| Formula | Symmetry | experiment | Method | Result |
|---|---|---|---|---|
| Mn2Co6C | Fm-3m | - | r²SCAN | plasma frequency 3.60 eV; rms Fermi velocity 2.28 ×10⁵ m/s; resistivity times mean free path 11.3 ×10⁻¹⁶ Ω m²; spin polarisation of current 61 % |
| HfZrS | C2/m | - | r²SCAN | reflectance (450 nm) 46 %; reflectance (550 nm) 49 %; reflectance (633 nm) 48 %; reflectance (650 nm) 48 % |
| TiVGaC | P-3m1 | - | r²SCAN | plasma frequency 2.64 eV; rms Fermi velocity 3.21 ×10⁵ m/s; resistivity times mean free path 25.0 ×10⁻¹⁶ Ω m²; lowest plasma frequency 2.49 eV; highest plasma frequency 2.71 eV; resistivity times mean free path along best axis 23.8 ×10⁻¹⁶ Ω m² |
| Sc8SiAs3Te4 | R-3m | - | r²SCAN | mean Bader charge (Sc) 1.61 e; mean Bader charge (Si) -2.03 e; mean Bader charge (As) -1.85 e; mean Bader charge (Te) -1.32 e |
| CuNiSe2 | P-1 | - | HSE06 | sizes of the largest moments within atomic spheres (Ni) 1.12 μB |
| Cu5Zn7In | Imm2 | - | r²SCAN | formation energy -0.05 eV per atom |
| Zr3InB | Pm-3m | - | r²SCAN | shear modulus 84.7 GPa; Young's modulus 206 GPa; Poisson ratio 0.21; density 6.56 g/cm³; hydrostatic bulk modulus 119 GPa; universal anisotropy index 0.22 |
| Na2OsCdH6 | P-3m1 | - | r2SCAN shifted to the HSE06 gap | refractive index at 589 nm (across c) 1.85; refractive index at 589 nm (along c) 2.22 |
| EuIr2Ge2 | I4/mmm | - | r²SCAN | bulk modulus 125 GPa |
| SrAg2O3 | Pmmn | - | r²SCAN | interband ε2 (0.5 eV) 1.3; interband ε2 (0.75 eV) 0.04; interband ε2 (1 eV) 0.00; interband ε2 (1.25 eV) 0.01; interband ε2 (1.5 eV) 0.40; interband ε2 (2 eV) 3.6 |
| ZrPdAl2 | Pnma | - | r²SCAN | plasma frequency 1.54 eV; rms Fermi velocity 3.19 ×10⁵ m/s; resistivity times mean free path 70.2 ×10⁻¹⁶ Ω m²; lowest plasma frequency 1.25 eV; highest plasma frequency 1.79 eV; resistivity times mean free path along best axis 53.4 ×10⁻¹⁶ Ω m² |
| Cd2V2O7 | P-1 | volume = 12.79 Å³/atom (296 K, diffraction) | r²SCAN | volume 12.8 Å³ per atom |
| Sr2Cu(BO3)2 | C2/m | - | r²SCAN | electron density of states mass 16 m_e; effective density of conduction states at 300 K 1.6e+21 per cm³; distance to the next conduction band of its spin 2.89 eV; hole mass 8.5 m_e; hole density of states mass 14 m_e; effective density of valence states at 300 K 1.3e+21 per cm³ |
| Y5MgRu4 | P4/mmm | - | r²SCAN | formation energy -0.30 eV per atom |
| CsSn2(AsO4)3 | R-3c | - | r²SCAN | elastic constant (C11) 132 GPa; elastic constant (C12) 61.6 GPa; elastic constant (C13) 89.0 GPa; elastic constant (C33) 198 GPa; elastic constant (C44) 61.8 GPa; elastic constant (C14) -8.6 GPa |
| PbTe | P6_3/mmc | - | r2SCAN+rVV10 | nearest neighbours (Pb–Te) 3.26 Å |
| Y2Be2FeSi2O10 | P21/c | density = 4.25 g/cm³ (gadolinite-(Y)) | r2SCAN+U | energy above hull 0.0 meV/atom; density 4.39 g/cm³ |
| La3YIr8 | R3m | - | r²SCAN | field gradient Vzz (Y) -0.21 ×10²¹ V/m²; field gradient's asymmetry (Y) 0.00 |
| BiNiPoO6 | P-31c | - | r2SCAN+U | net magnetic moment 0.00 μB per atom |
| FrNiTiOF5 | Imma | - | r2SCAN+U | electron density of states mass 6.8 m_e; effective density of conduction states at 300 K 4.5e+20 per cm³; distance to the next conduction band of its spin 0.00 eV; hole mass 5.1 m_e; hole density of states mass 7.0 m_e; effective density of valence states at 300 K 4.6e+20 per cm³ |
| Li2TeO3 | C2/c | - | r²SCAN | r2SCAN gap without the coupling 3.92 eV |
| Cs3BeF5 | I4/mcm | - | r²SCAN | electrons per atom (filled shells, Cs 5p) 5.9; band centre from the valence band top (filled shells, Cs 5p) -5.29 eV; electrons per atom (filled shells, F 2p) 5.8; band centre from the valence band top (filled shells, F 2p) -1.56 eV |
| ScHf4Ti | C2 | - | r²SCAN | interband ε2 (0.5 eV) 41; interband ε2 (0.75 eV) 47; interband ε2 (1 eV) 42; interband ε2 (1.25 eV) 31; interband ε2 (1.5 eV) 24; interband ε2 (2 eV) 25 |
| BaFeMo2O8 | C2/m | - | r2SCAN+U shifted to the HSE06 gap | calculated onset above band gap 0.13 eV; onset of direct absorption at 10 per μm 2.95 eV; direct absorption at 589 nm 0.00 per μm; efficiency of an ideal solar cell 0.5 μm thick by direct absorption 10.4 % |